First-principles data

Formula & Symmetry & Case & observed & Functional & Volume [Å³ per atom] \\
\hline
BiGaN2 & R-3m & - & - & revPBE & 13.9 \\
WNbO4 & Cmmm & - & - & PBEsol & 11.3 \\
IrC & Pnma & - & - & r²SCAN & 11.5 \\
NbTa & P4/nmm & (001) plane strained biaxially by -1% & - & PET-OMAD-S (machine-learned potential) & 17.5 \\
wurtzite indium nitride & P63mc & - & volume 15.39 Å³/atom (diffraction) & PET-OMat-S+D3(BJ) (machine-learned potential) & 15.8 \\
CrMoSi2 & P21 & (001) plane strained biaxially by -0.8% & - & MACE-MPA-0 (machine-learned potential) & 13.7 \\
Zr3BaO6 & R32 & at 15 GPa & - & LDA & 12.2 \\
Zn3SeTe2 & Imm2 & - & - & Stillinger-Weber (force field) & 26.4 \\